DFT (LDA) run on monoclinic NbMoS₄ [Cm, no. 8] (remark: doubtful: it includes the strain energy of another functional's geometry) finished: ΔE_f = -1.1 eV per atom
DFT (PBE) run on Ge3C [P2/m] finished: DOS near E_F (about ±0.4 eV) = 0.186 states/eV per atom
HSE06@PBE run on rhombohedral Sb₂Se₂Te [R3m, no. 160], free-standing 2D crystal, thickness 1 layer finished: theoretical band-gap energy = 1.1 eV
rVV10 run on tetragonal Co₂FeAl [P4/mmm, no. 123] finished: Fermi velocity averaged over the Fermi surface = 4.671 10⁵ m/s, highest spin moment of any atom = 2.782 Bohr magnetons; vs experiment: CoFe0.5Al0.5 (Pm-3m): ordered moment = 2.68 μB (film, 10 nm, for Fe, 300 K, XMCD sum rules)
DFT (PBEsol) run on YPtSb [F-43m], (110) surface, 4.6 Å film finished: ionization potential = 3.5 eV
DFT (PBEsol) run on cubic NaTh₃ [Pm-3m, no. 221], neutral Na vacancy, Na-rich environment, 32 atoms per supercell (remark: doubtful) finished: energy of formation = 0.8 eV
DFT (PBEsol) run on ZB indium phosphide(110) surface, 22.9 Å thick film finished: surface formation energy = 0.7 J/m^2; vs experiment: surface energy = 0.86 J/m² ((110) face, fracture surface energy)
DFT (LDA) run on trigonal InAl₂P₂As(11-20) surface [P3m1, no. 156], 4.0 Å thick film finished: theoretical band-gap energy = 2.0 eV
rev-vdW-DF2 run on trigonal cobalt(II) iodide (CoI₂) [P-3m1, no. 164] finished: magnetic moment per atom = 0.3 μ_B/atom
DFT (PBEsol) run on trigonal Zn₂SSe(11-20) surface [P3m1, no. 156], 7.8 Å thick film finished: surface formation energy = 0.4 J/m^2
DFT (PBE) run on Cd2AsI [R3m], (11-20) surface, 4.5 Å film finished: CBM depth below vacuum = 3.2 eV
LAK run on α-zirconium, neutral Zr interstitial, relative to the pure elements, supercell of 36 atoms (remark: doubtful: it includes the strain energy of another functional's geometry) finished: energy of formation = 4.8 eV
DFT (PBEsol) run on monoclinic barium tellurite (BaTeO₃) [P2₁/m, no. 11], (001)-oriented surface, 20.3 Å thick film finished: ionization potential = 5.1 eV
MACE-MPA-0 (machine-learned potential) run on orthorhombic Ti₂HfCN₂ [Immm, no. 71] finished: bulk modulus B = 272 GPa
DFT (PBEsol) run on VO2, (100) film, about 11 Å thick, with Se for the outermost O finished: DOS near E_F (about ±0.2 eV) = 0.460 states/eV per atom, spin polarization near the Fermi level = 81.98 %, highest spin moment of any atom = 1.007 Bohr magnetons
DFT (LDA) run on monoclinic LiMg₂Sn(010) surface [Cm, no. 8], 9.7 Å thick film finished: nearest-neighbor distance averaged over all atoms = 2.898 angstrom, film thickness measured between the outermost atomic centers = 8.447 angstrom, minimum interatomic distance = 2.851 angstrom